{"compound": "HgTiO3", "space_group": "R3c", "method": "r2SCAN", "formation energy [eV/atom]": -2.09}
{"compound": "yttrium monoaluminate", "space_group": "P6_3cm, No. 185", "method": "r2SCAN", "volume [Å³/atom]": 11.7, "observed": "YAlO3 (P63/mmc): volume 12.34 Å³/atom (diffraction)"}